DFT results

r2SCAN meta-GGA run on L12 Pt3Al, +2% biaxial strain in the (111) plane, other dimensions held finished: mean nearest-neighbour (NN) spacing = 2.770 angstrom, min. Pt–1NN distance = 2.770 angstrom, maximum distance from Pt to its first-shell neighbors = 2.806 angstrom
HSE06 hybrid DFT run on ScVTa2O8 [P2], -1.5% biaxial strain in the (001) plane finished: magnetic moment = 0.17 μ_B/atom
r2SCAN meta-GGA run on RuCuAl [Imma], -0.5% uniaxial strain along [001] finished: atomic volume = 12.9 Å³ per atom
r2SCAN meta-GGA run on beta-cristobalite silicon dioxide [I-42d, #122], -1.2% biaxial strain in the (100) plane finished: computed bandgap = 6.64 eV [observed: unstrained SiO2 (quartz, P3121): band gap 9.0 eV (approximate)]
PET-OMat-S (machine-learned potential) run on tetragonal Fe7GaN2 [P4/mmm, #123] finished: stiffness matrix element C44 = 38.60 GPa, Poisson's ratio (Voigt–Reuss–Hill average) = 0.336, longitudinal wave velocity of the polycrystalline aggregate = 5.249 km s⁻¹, polycrystalline transverse sound velocity = 2.610 km s⁻¹, Debye temperature ΘD from the average sound velocity = 394.4 K
DFT (PBEsol) run on Ac2SeTeBr2 [P-3m1] finished: average electron effective mass = 0.29 m0
LAK run on cubic GeC2As4 [Pn-3m, #224] finished: N(E) within ~0.4 eV of EF = 0.829 states/eV per atom
DFT (PBEsol) run on In2SiO [I-42d] finished: N(E) within ~0.2 eV of EF = 0.098 states/eV per atom
DFT (PBEsol) run on Li2CdSiS2Se2 [Pm] finished: hole effective mass (harmonic mean over directions) = 0.761 m0, median energy of optical transitions = 5.867 eV, energy relative to the Fmm2 ordering = 0.731 meV/atom
DFT (PBEsol) run on monoclinic RbUO3Cl [P2_1/m, #11], +2% uniaxial strain along [100] finished: lowest ω_opt(Γ) (< 0 if imaginary) = 37.46 cm-1, ε∞ (isotropic average) = 3.611, polarization-averaged long-wavelength refractive index = 1.900
r2SCAN+SOC run on tetragonal Al4NbC5 [I4/m, #87] (remark: doubtful: it includes the strain energy of another functional's geometry) finished: E_f = 0.20 eV/atom
PET-OMAD-S (machine-learned potential) run on orthorhombic Ru3Ga2B2 [Cmmm, #65], +2.4% uniaxial strain along [001] finished: atomic volume = 11.3 Å³ per atom
HSE06 hybrid DFT run on La2ScTe [R-3m] (remark: without LO-TO splitting) finished: highest phonon wavenumber at q = 0 (without LO–TO splitting) = 186 cm-1
SevenNet-l3i5 (machine-learned potential) run on orthorhombic KAg3F6 [Cmmm, #65] finished: E_f = -1.52 eV/atom
TM run on tetragonal FeMo [P4/nmm, #129] (remark: not the ground state) finished: magnetic moment = 1.13 μ_B/atom
r2SCAN meta-GGA run on rhombohedral RuNi3Rh3Al [R3m, #160], on the lattice of RuNi3Cu3Al finished: mean nearest-neighbour (NN) spacing = 2.380 angstrom, avg. NN distance at the Rh site (14 neighbors) = 2.636 angstrom
r2SCAN-L run on trigonal TaMoCN [P3m1, #156], P3m1 order with 6% unlike pairs finished: N(E) within ~0.4 eV of EF = 0.377 states/eV per atom
DFT (PBEsol) run on tetragonal BaCaSn2O6 [P4/mmm, #123] finished: atomic volume = 13.5 Å³ per atom
TM run on rhombohedral CuRuAl12 [R-3, #148] finished: N(E) within ~0.4 eV of EF = 0.349 states/eV per atom
r2SCAN meta-GGA run on tetragonal BaCrS2 [P4/nmm, #129], +3% biaxial strain in the (001) plane finished: N(E) within ~0.2 eV of EF = 0.168 states/eV per atom, spin polarization near the Fermi level = 100 %, largest single-site spin moment (m_max) = 3.336 μB
DFT-LDA run on orthorhombic B4P3Bi [Amm2, #38] finished: N(E) within ~0.2 eV of EF = 0.024 states/eV per atom
SevenNet-l3i5 (machine-learned potential) run on orthorhombic Ru2Pt3Ag3 [Pmm2, #25] finished: bulk elastic modulus = 175 GPa
HSE06 hybrid DFT run on TiAg [Pm-3m], on the lattice of TiRu finished: computed bandgap = 0.00 eV
DFT (PBEsol) run on Ni3Sn-type Ni3In, at 8 GPa finished: atomic volume = 12.0 Å³ per atom
mBEEF run on CuAl2-type dimolybdenum boride, -3% biaxial strain in the (100) plane (remark: doubtful: the k-mesh, or the interpolation on it, may be too coarse) finished: N(E) within ~0.2 eV of EF = 0.637 states/eV per atom
SCAN run on tetragonal potassium cobalt trifluoride [P4/mmm, #123] finished: largest single-site spin moment (m_max) = 2.752 μB [observed: ordered moment 3.33 μB (powder, for Co, neutron diffraction)]
TASK run on rhombohedral MgCdZn2S4 [R3m, #160] finished: average electron effective mass = 0.26 m0
DFT (PBEsol) run on MgBe2Zn2S5 [R3m] finished: atomic volume = 17.8 Å³ per atom
DFT (PBEsol) run on tetragonal calcium indium oxide [I4/mmm, #139] finished: average electron effective mass = 0.19 m0
DFT (PBEsol) run on YCu2Sn2 [P4/nmm], +2% biaxial strain in the (001) plane finished: average in-plane stress (σxx + σyy)/2 (tensile > 0) = 2.069 GPa
LDA+SOC run on rhombohedral Mg2ZrTiO6 [R3, #146] finished: computed direct band gap = 3.606 eV
DFT (PBEsol) run on trigonal Nb2TiSiC4 [P3m1, #156] finished: computed bandgap = 0.00 eV